DFT results

Compound; Space group; System; Functional; Result; lab value
trigonal Ga₂InP₃; P3m1; biaxial ε∥ = -2.4%, (112̄0) plane; PET-OMAD-S (machine-learned potential); lowest ω_opt(Γ) (< 0 if imaginary) 46.71 cm-1; -
tetragonal Hf₂SrBaO₆; P4/mmm; at 3 GPa; PET-OMat-S (machine-learned potential); lowest ω_opt(Γ) (< 0 if imaginary) 53.72 cm-1; -
trigonal AlGaSb₂; P3m1; -; PBEsol; lowest ω_opt(Γ) (< 0 if imaginary) 37.58 cm-1; -
In2GaSb3; Imm2; +3.6% uniaxial strain along [100], other dimensions held; PET-OMat-S (machine-learned potential); lowest ω_opt(Γ) (< 0 if imaginary) 41.99 cm-1; -
rhombohedral LiRb₄F₅; R3̄m; -; SevenNet-0 (machine-learned potential); lowest ω_opt(Γ) (< 0 if imaginary) -248.9 cm-1; -
monoclinic Hg₂Mg₂Se₃Te; Pm; -; MACE-MPA-0 (machine-learned potential); lowest ω_opt(Γ) (< 0 if imaginary) 20.31 cm-1; -
tetragonal SnPbSr₂O₆; I4/m; -; SevenNet-0 (machine-learned potential); lowest ω_opt(Γ) (< 0 if imaginary) -108.8 cm-1; -
MgCd2Zn2S5; R3m; -; MACE-MPA-0 (machine-learned potential); lowest ω_opt(Γ) (< 0 if imaginary) 29.49 cm-1; -
Li2BiNbO6; R3; -; PET-OMAD-S (machine-learned potential); lowest ω_opt(Γ) (< 0 if imaginary) 134.1 cm-1; -
L10 FeNi; P4/mmm; at 3 GPa; PBEsol; lowest ω_opt(Γ) (< 0 if imaginary) 217.5 cm-1; -
zinc-blende GaSb; F-43m; +1.5% biaxial strain in the (110) plane; PBEsol; lowest ω_opt(Γ) (< 0 if imaginary) 217.1 cm-1; -
tungsten(IV) oxide; -; 2D slab; PBE; lowest ω_opt(Γ) (< 0 if imaginary) 472.4 cm-1; -
MgO; Fm-3m; +4.5% biaxial strain in the (111) plane; PBE; "lowest ω_opt(Γ) (< 0 if imaginary) 295.4 cm-1; average ε∞ 3.360; direction-averaged n(0) 1.833; birefringence Δn (ne − no) -0.024"; "unstrained MgO (Fm-3m): refractive index = 1.736 (mean index); unstrained MgO (rocksalt, Fm-3m): electronic permittivity = 2.95 (single crystal, 295 K, infrared reflectance)"
tetragonal InSc₂YN₄; I4/mmm; uniaxially strained by -3% along [110]; PBE; lowest ω_opt(Γ) (< 0 if imaginary) -70.44 cm-1; -
Si5C3; P-43m; -; BLYP; lowest ω_opt(Γ) (< 0 if imaginary) 264.1 cm-1; -
SnSi9; I-4; -; PBEsol; lowest ω_opt(Γ) (< 0 if imaginary) 120.1 cm-1; -
cubic perovskite rubidium trifluorozincate; Pm3̄m; biaxial ε∥ = +2%, (110) plane; PBE; "lowest ω_opt(Γ) (< 0 if imaginary) 99.02 cm-1; average ε∞ 2.473; direction-averaged n(0) 1.573"; unstrained RbZnF3 (Pm-3m): refractive index = 1.508 (powder, at 589 nm, grain immersion)
monoclinic Ni₂CoHfSi₄; Pm; -; MACE-MPA-0 (machine-learned potential); lowest ω_opt(Γ) (< 0 if imaginary) 65.05 cm-1; -
MoWS₂Se₂; -; 2D slab; PET-OMAD-S (machine-learned potential); lowest ω_opt(Γ) (< 0 if imaginary) 62.98 cm-1; -
orthorhombic PbCuAg₂; Pmn2₁; -; PET-OMAD-S (machine-learned potential); lowest ω_opt(Γ) (< 0 if imaginary) 43.00 cm-1; -
wurtzite AlSb; P63mc; -; PBEsol; lowest ω_opt(Γ) (< 0 if imaginary) 44.10 cm-1; -
Y2InN3; P-3m1; -; PBE+D3(BJ)-ATM; "lowest ω_opt(Γ) (< 0 if imaginary) 94.87 cm-1; average ε∞ 9.015"; -
niobium disulphide; -; 2D slab; GFN1-xTB (tight binding); lowest ω_opt(Γ) (< 0 if imaginary) 187.3 cm-1; -
HgMn3S2Te2; P3m1; -; PET-OMat-S (machine-learned potential); lowest ω_opt(Γ) (< 0 if imaginary) 20.71 cm-1; -
monoclinic Al₃Cu; C2/m; uniaxially strained by +2.4% along [100], zero transverse strain; EAM (force field); lowest ω_opt(Γ) (< 0 if imaginary) 142.7 cm-1; -
monoclinic TiHfS₄; P2/m; -; r2SCAN+rVV10; lowest ω_opt(Γ) (< 0 if imaginary) 68.35 cm-1; -
trigonal Zn₂Cd₄S₃Se₃; P3̄m1; -; MACE-MPA-0 (machine-learned potential); lowest ω_opt(Γ) (< 0 if imaginary) -105.8 cm-1; -
rock salt niobium(IV) carbide; Fm3̄m; biaxial ε∥ = +1.6%, (001) plane; PET-MAD-S 1.6 (machine-learned potential); lowest ω_opt(Γ) (< 0 if imaginary) 381.3 cm-1; -
CoFeNi6; Cmmm; -; SevenNet-0 (machine-learned potential); lowest ω_opt(Γ) (< 0 if imaginary) 123.8 cm-1; -
rhombohedral Ge₂ZrTiO₆; R3m; -; SevenNet-0 (machine-learned potential); lowest ω_opt(Γ) (< 0 if imaginary) 73.93 cm-1; -
marcasite iron ditelluride; -; uniaxially strained by -2% along [010]; PBE; lowest ω_opt(Γ) (< 0 if imaginary) 111.7 cm-1; -
monoclinic CuLiO₂; C2/m; at 2.5 GPa; PET-OMAD-S+D3(BJ) (machine-learned potential); lowest ω_opt(Γ) (< 0 if imaginary) 191.6 cm-1; -